crystal & symmetry & case & method & remark & result & experimental value \\
\hline
BiSb (bismuth antimonide) & P2/c & (001) slab, thickness t = 9.6 Å & GGA-PBE & - & workfunction 4.2 eV & - \\
ordered Ga0.4Al0.6As0.6Sb0.4 & R3m & - & PET-OMat-S (machine-learned potential) & - & formation enthalpy -0.3 eV atom⁻¹ & - \\
ordered WS0.5Se1.5 & P3m1 & neutral tungsten on the selenium site (site 3 of 3), 24-atom supercell, elemental reference states & SevenNet-l3i5 (machine-learned potential) & doubtful: it includes the strain energy of another functional's geometry & formation enthalpy 5.9 eV & - \\
Ta2Se & P4/nmm & neutral interstitial boron atom, 24-atom supercell & PBE+D3(BJ) & - & mean density of states in a window of roughly ±0.4 eV centred on E_F 0.551 states/eV per atom & - \\
CuPt-ordered In2AsSb & R3m & (11-20) surface, 8.9 Å film & GGA-PBEsol & - & electron affinity 4.0 eV & - \\
LiCu2P2 & I4/mmm & - & GGA-PBE & - & unit cell dimension a 3.911 angstrom; c-axis length 9.557 angstrom & a = 3.887, c = 9.55 Å (diffraction) \\
Ta2Nb4HgSn & Pm & - & GGA-PBE & - & mean density of states in a window of roughly ±0.4 eV centred on E_F 1.229 states/eV per atom; mixing enthalpy with respect to Pm-3 Nb6HgSn and Pm-3 Ta6HgSn -1.812 meV/atom & - \\
rock-salt germanium carbide & Fm-3m & nitrogen atom occupying a carbon lattice site, on 1 of 16 sublattice sites & GGA-PBEsol & - & ΔE_sub -2.1 eV & - \\
ordered Ge0.75Sn0.25 & Pmn21 & - & RPBE & - & mean density of states in a window of roughly ±0.4 eV centred on E_F 0.074 states/eV per atom & - \\
Hf2SnS3Se3 & - & sheet & HSE06 & - & ionisation energy 6.5 eV & - \\
Hf2ZrS6 & - & sheet & GGA-PBE & - & ionisation energy 6.4 eV & - \\
NbW2MoSe8 & Pmm2 & - & GFN1-xTB (tight binding) & - & mean density of states in a window of roughly ±0.4 eV centred on E_F 0.379 states/eV per atom & - \\
TiIrSi(010) surface & Pnma & thickness t = 3.8 Å & GGA-PBEsol & - & mean NN distance 2.438 angstrom; extent of the slab's atomic coordinates along the surface normal 2.725 angstrom; smallest interatomic separation 2.431 angstrom & - \\
TaW3Se8 & Pmm2 & neutral selenium vacancy (site 3 of 4), 24-atom supercell, elemental reference states & optB88-vdW & doubtful: it includes the strain energy of another functional's geometry & formation enthalpy 3.0 eV & - \\
ordered In0.75Ga0.25Te0.25Se0.75 & P3m1 & neutral selenium vacancy (site 1 of 3), 32-atom supercell, elemental reference states & LDA & doubtful: it includes the strain energy of another functional's geometry & formation enthalpy 2.6 eV & - \\
TaWMo(010) surface & Cmmm & thickness t = 6.8 Å & GGA-PBE & - & γ_surf 3.1 J m-2 & - \\